Calculated properties

MgInGa₄S₈ (#216), uniaxial strain ∥ [111]: -2% by DFT-PBEsol -> V/N 19.7 A^3/atom
Hf5Au (P4/mmm) by DFT (LDA) (remark: doubtful: it includes the strain energy of another functional's geometry) -> formation enthalpy -0.17 eV/atom
In₆PSb₅ (#21) by DFT-r2SCAN -> softest optical mode frequency at q = 0 (negative if unstable) 40.40 cm^-1
Ba₂WO₅ (#15) by DFT-PBEsol -> V/N 16.1 A^3/atom
beta-TaNO (#14), under biaxial strain of -2% in the (001) plane by r2SCAN+D3(BJ)-ATM -> direction-averaged optical dielectric constant 7.960, directionally averaged long-wavelength refractive index 2.821
Ti2Pt2SnSi (R3m) by DFT-PBEsol -> C13 111.0 GPa, C33 269.4 GPa, C44 61.81 GPa, Poisson's ratio from the Hill-averaged bulk and shear moduli 0.321, speed of sound (longitudinal, polycrystalline) 5.091 km s⁻¹, transverse elastic wave velocity in the polycrystal 2.616 km s⁻¹
CsRb₂MgI₅ (#71) by DFT-PBEsol -> softest optical mode frequency at q = 0 (negative if unstable) 22.04 cm^-1, direction-averaged optical dielectric constant 3.292, directionally averaged long-wavelength refractive index 1.814
LaInO₃ (lanthanum indate) (#11) by DFT-HSE06 -> calculated lowest direct bandgap 4.201 eV
VFe4AlSi2 (R-3m), -2.25% biaxial strain in the (10-10) plane, other dimensions held by DFT-PBEsol (remark: without LO-TO splitting) -> ω_max(Γ) 428 cm^-1
ordered AlAs₀.₂₅Sb₀.₇₅ (#121) by CAM-B3LYP+SOC -> V/N 27.5 A^3/atom
ScAuS2 (P3m1) by DFT-r2SCAN (remark: without LO-TO splitting) -> ω_max(Γ) 386 cm^-1
PtIn2 (Fm-3m) by DFT-r2SCAN -> V/N 21.9 A^3/atom [observed: volume 21.48 Å³/atom (diffraction)]
BeSnGe2P4 (I-4) by DFT-PBEsol (remark: without LO-TO splitting) -> ω_max(Γ) 537 cm^-1
AcRhH6 (R-3m) by DFT-PBEsol -> formation enthalpy -0.54 eV/atom
RhPt2Cu (Pmmm), on the lattice of CoPt2Cu by DFT-r2SCAN -> softest optical mode frequency at q = 0 (negative if unstable) 103.5 cm^-1
TaWMoC₃ (#146) by DFT (LDA) -> density of states N(E) averaged over approximately EF ± 0.2 eV 0.446 states/eV per atom